First-principles data

As2PbSn (R3m, #160) (under biaxial strain of +0.8% in the (0001) plane) was studied in SevenNet-l3i5+D3(BJ) (machine-learned potential), where its E(ε) − E(0) equals 0.897 meV per atom and its average in-plane stress (σxx + σyy)/2 (tensile > 0) equals 0.529 GPa.

AsBrHg2 (R3m, #160) was studied in SevenNet-0 (machine-learned potential) (remark: without LO-TO splitting), where its maximum zone-center phonon frequency (no LO-TO splitting) equals 169 cm-1.

MgO5Zn4 (Cm, #8) (ε_biax = -3.6% in the (100) plane, all other strains zero) was studied in MACE-MPA-0 (machine-learned potential), where its E(ε) − E(0) equals 31.76 meV per atom and its average in-plane stress (σxx + σyy)/2 (tensile > 0) equals -12.18 GPa.

Within r2SCAN, Cs2F6NiTl (Fm-3m, #225) is found to have a net magnetic moment μ of 0.1 μB/atom.

PbBiO2Cl (Cmcm) (-3% biaxial strain in the (100) plane, other dimensions held) was studied in PET-OMat-S+D3(BJ) (machine-learned potential), where its E(ε) − E(0) equals 15.28 meV per atom and its average in-plane stress (σxx + σyy)/2 (tensile > 0) equals -4.524 GPa.

layered hexagonal AlN (P63/mmc, #194) (under biaxial strain of -1.5% in the (10-10) plane) was studied in HSE06@PBE, where its calculated Eg^dir equals 4.696 eV. Experimentally, AlN (F-43m) has a smallest direct gap of 5.93 eV (film, spectroscopic ellipsometry).

Within LDA, Sb2SiZn (P3m1, #156) ([0001] axis strained uniaxially by +3.6%) is found to have a cell volume per atom of 28 A^3/atom.

PbNaO2 (P4/mmm) was studied in PBEsol, where its bulk elastic modulus equals 104 GPa.

Mo3TaW2 (Pm, #6) ([100] axis strained by +1.5%, remaining dimensions unchanged) was studied in PBEsol, where its mean nearest-neighbor separation equals 2.712 Å, its shortest bond length from Mo to its first coordination sphere equals 2.686 Å and its longest Mo bond length in the first coordination shell equals 3.236 Å.

Within PBEsol, NTi ([001] axis strained uniaxially by -1.5%) is found to have a density of states within about 0.2 eV of the Fermi energy of 0.396 states/eV per atom, a Fermi-surface average of vF of 7.430 10⁵ m/s, an E(ε) − E(0) of 4.422 meV per atom and an applied uniaxial stress (σ > 0 for tension) of -10.23 GPa.

Sc8Se3Te (P3m1, #156) was studied in r²SCAN+D3(BJ), where its density of states within about 0.4 eV of the Fermi energy equals 0.905 states/eV per atom.

Within LDA, ScB3N4 (P-6m2) is found to have a density of states within about 0.2 eV of the Fermi energy of 0.147 states/eV per atom.

Within TPSS, Al7As5PSb (R3m, #160) (remark: doubtful: it includes the strain energy of another functional's geometry) is found to have a ΔHf of -0.4 eV/atom.

Within mBJ, Al3GaSb4 (P-43m, #215) is found to have a calculated electronic band gap of 1.1 eV.

Ti4CrN5 (R-3m) was studied in PBE, where its unit cell dimension a equals 3.003 Å, its lattice parameter c equals 36.20 Å, its calculated density equals 5.522 g/cm3, its mean nearest-neighbor separation equals 2.107 Å, its shortest bond length from Ti to its first coordination sphere equals 2.118 Å and its longest Ti bond length in the first coordination shell equals 2.129 Å.

Within GFN1-xTB (tight binding), GaIn5N6 (P31m, #157) ([1-100] axis strained uniaxially by +2%) is found to have a cell volume per atom of 17 A^3/atom.

Within PBEsol, AlNbO4 (Pbcn, #60) (under biaxial strain of +1.2% in the (001) plane) is found to have a conduction-band effective mass of 1.01 m0.

AlGaIn2N4 (P3m1, #156) was studied in GW (G0W0@PBE), where its calculated Eg^dir equals 0.949 eV.

MgO4Zn3 (P3m1, #156) (ε_biax = -3.6% in the (11-20) plane, all other strains zero) was studied in MACE-MPA-0 (machine-learned potential), where its E(ε) − E(0) equals 30.40 meV per atom and its average in-plane stress (σxx + σyy)/2 (tensile > 0) equals -11.69 GPa.

Y2MnSe4 (Fd-3m) (on the lattice of Y2ZnSe4) was studied in PBE (remark: without LO-TO splitting), where its maximum zone-center phonon frequency (no LO-TO splitting) equals 230 cm-1.

PbZn3Se2Te2 (Cm) was studied in PBEsol, where its unit cell dimension a equals 15.49 Å, its b lattice parameter equals 4.170 Å, its lattice parameter c equals 7.233 Å, its calculated density equals 6.130 g/cm3, its mean nearest-neighbor separation equals 2.556 Å and its β angle of the conventional unit cell equals 108.8 deg.

A 2D sheet of HfSe4Sn (uniaxial ε = -2% along the shortest lattice translation) was studied in PBE (remark: doubtful), where its E(ε) − E(0) equals 3.448 meV per atom.

MoO9W2 (Cmmm, #65) (under biaxial strain of -1.6% in the (001) plane) was studied in PBEsol, where its calculated electronic band gap equals 0.2 eV.

Ga2AlN3 (Imm2) was studied in PBEsol, where its minimum optical phonon frequency ω_min at the Γ point (imaginary modes negative) equals 174.3 cm-1, its mean clamped-ion dielectric constant equals 5.388 and its polarization-averaged long-wavelength refractive index equals 2.321.

Within PBEsol, HfWSi (F-43m) is found to have a density of states within about 0.2 eV of the Fermi energy of 0.875 states/eV per atom, a Fermi-surface average of vF of 2.150 10⁵ m/s, an elastic stiffness coefficient c11 of 150.1 GPa, an elastic stiffness coefficient c12 of 129.3 GPa and an elastic stiffness coefficient c44 of -10.08 GPa.

Within SevenNet-0 (machine-learned potential), BGaP2 (P3m1, #156) (under biaxial strain of +1% in the (0001) plane) is found to have an E(ε) − E(0) of 1.714 meV per atom and an average in-plane stress (σxx + σyy)/2 (tensile > 0) of 1.753 GPa.

Within PBEsol, C2GeW (P3m1, #156) is found to have a ΔHf of 0.5 eV/atom.

Within LDA, MoS4W (P-6m2, #187) (under biaxial strain of +1% in the (0001) plane) is found to have a cell volume per atom of 17 A^3/atom.

Within PET-MAD-S 1.6 (machine-learned potential), RbGeBr2I (P4/mmm) (at 8 GPa) is found to have a cell volume per atom of 29 A^3/atom.

Within PET-OMat-S (machine-learned potential), Si4TiW (Amm2, #38) (under biaxial strain of -1.2% in the (001) plane) is found to have a cell volume per atom of 14 A^3/atom.

Within LDA, CuAu-ordered GaInP2 (P-4m2, #115) is found to have a Voigt–Reuss–Hill shear modulus of 42.21 GPa, a VRH Young's modulus of 107.1 GPa, an elastic stiffness coefficient c11 of 140.7 GPa, an elastic stiffness coefficient c12 of 31.58 GPa and an elastic stiffness coefficient c13 of 57.77 GPa.

SrGeS3 (R32) was studied in MACE-MPA-0 (machine-learned potential), where its bulk elastic modulus equals 52 GPa.